Computed values

As measured, the (110) surface of GaP (F-43m) has an ionisation energy of 6.01 eV ((110) face).
Task: estimate the DFT (r2SCAN) result for the (110) surface of zinc-blende gallium phosphide (7.7 Å film).
Answer: ionization energy 5.64 eV

Task: estimate the SCAN result for the (11-20) surface of K2PtSi2 (potassium platinum silicide) (P-3m1) (8.6 Å film).
Answer: ionization energy 3.65 eV

Task: estimate the PBEsol+D3(BJ) result for a (110)-oriented slab of cadmium telluride (about 12 Å thick, with Se for the outermost Te).
Answer: ionization energy 5.48 eV

Task: estimate the DFT (PBE) result for the (100) surface of orthorhombic yttrium chromite (11.2 Å film) (remark: not the ground state).
Answer: ionization energy 4.06 eV

Task: estimate the DFT (LDA) result for the (001) surface of sodium tetrathiostannate (P-421c) (10.4 Å film).
Answer: ionization energy 6.09 eV

Task: estimate the PBE+D3 result for the neutral point defect Vac_{Se} in a sheet of gallium selenide (36-atom cell).
Answer: ionization energy 5.30 eV

When WS2 (R3m) is measured, the ionisation energy is 5.74 eV (film, 1 layer).
Q: What does PBE+D3(BJ) give for a 2D form of tungsten disulfide (P63/mmc) (2 layers)?
A: The ionization energy is 5.28 eV.

Q: What does DFT (r2SCAN) give for the (11-20) surface of ordered Mg0.5Hg0.5Se0.5Te0.5 (R3m) (8.9 Å film)?
A: The ionization energy is 5.72 eV.